{"compound": "carbon dioxide", "space_group": "P4₂/mnm", "system": "at 1.5 GPa", "experiment": "CO2 (Pa-3) at ambient pressure: bulk modulus 8 GPa (from measured speeds of sound)", "method": "rVV10", "bulk modulus [GPa]": 20}
{"compound": "KHgBr3", "space_group": "Pm-3m", "method": "PBEsol", "bulk modulus [GPa]": 29}
{"compound": "Lu₂ZnGe₂ (lutetium zinc germanide)", "space_group": "Immm", "system": "on the lattice of Lu2ZnSi2", "method": "r2SCAN", "bulk modulus [GPa]": 110}
{"compound": "Cd2NiO3", "space_group": "P-3m1", "method": "SevenNet-l3i5 (machine-learned potential)", "bulk modulus [GPa]": 161}
{"compound": "Hg₂Zn₅S₇ (mercury zinc sulfide)", "space_group": "R3m", "method": "r2SCAN", "bulk modulus [GPa]": 71}
{"compound": "SrGeV₂O₈", "space_group": "P3̄", "method": "PET-MAD-S 1.6+D3(BJ) (machine-learned potential)", "bulk modulus [GPa]": 35}
{"compound": "intermetallic Co₂PtPd", "space_group": "P4/mmm", "method": "PBEsol", "bulk modulus [GPa]": 232}
{"compound": "MgSn₂PbTe₄ (magnesium tin lead telluride)", "space_group": "P2/m", "method": "WC", "bulk modulus [GPa]": 48}
{"compound": "Sr", "space_group": "Im-3m", "experiment": "Sr (fcc, Fm-3m): bulk modulus 12 GPa", "method": "PBEsol", "bulk modulus [GPa]": 13}
{"compound": "intermetallic CoAg", "space_group": "P4/nmm", "method": "r2SCAN", "remark": "doubtful: it relaxed to a cell whose proportions differ from the given one's by over 8%", "bulk modulus [GPa]": 129}
{"compound": "Co2AgCu2", "space_group": "R-3m", "method": "SevenNet-0 (machine-learned potential)", "bulk modulus [GPa]": 149}
{"compound": "intermetallic Pd₄CuAu", "space_group": "C2/m", "method": "PET-OMAD-S (machine-learned potential)", "bulk modulus [GPa]": 182}
{"compound": "intermetallic Sc₃HfAg₄", "space_group": "I4/mmm", "system": "I4/mmm order with 50% unlike pairs", "method": "PET-OMat-S (machine-learned potential)", "bulk modulus [GPa]": 85}
{"compound": "Hf₃Co₂Pd₂Si₅ (hafnium cobalt palladium silicide)", "space_group": "Pmm2", "method": "MACE-MPA-0 (machine-learned potential)", "bulk modulus [GPa]": 159}
{"compound": "GaVO4", "space_group": "Pnc2", "method": "PBEsol", "bulk modulus [GPa]": 192}
{"compound": "TaCr₃Al₂C₂ (tantalum chromium aluminum carbide)", "space_group": "P3m1", "method": "HSE06", "bulk modulus [GPa]": 209}
{"compound": "YAgAl", "space_group": "C2/m", "method": "PBEsol", "bulk modulus [GPa]": 84}
{"compound": "Pt₇Si (platinum silicide)", "space_group": "Fm3̄m", "method": "PET-OMAD-S (machine-learned potential)", "bulk modulus [GPa]": 253}
{"compound": "MgPd5Al2", "space_group": "I4/mmm", "method": "EAM (force field)", "remark": "doubtful: it relaxed to a cell whose proportions differ from the given one's by over 8%", "bulk modulus [GPa]": 140}
{"compound": "Sc₂SnSb (scandium tin antimonide)", "space_group": "Cmcm", "method": "PBEsol", "bulk modulus [GPa]": 73}
{"compound": "intermetallic PdCo₂Pt₅Ni₂", "space_group": "P2/m", "method": "r2SCAN", "bulk modulus [GPa]": 223}
{"compound": "copper germanium telluride", "space_group": "Imm2", "system": "at 2 GPa", "method": "PBEsol", "bulk modulus [GPa]": 68}
{"compound": "intermetallic CrPt₄Ni₃", "space_group": "I4/mmm", "method": "r2SCAN", "remark": "doubtful", "bulk modulus [GPa]": 223}
{"compound": "HgB₂C₈N₈", "space_group": "P3̄m1", "method": "PET-MAD-S 1.6+D3(BJ) (machine-learned potential)", "bulk modulus [GPa]": 13}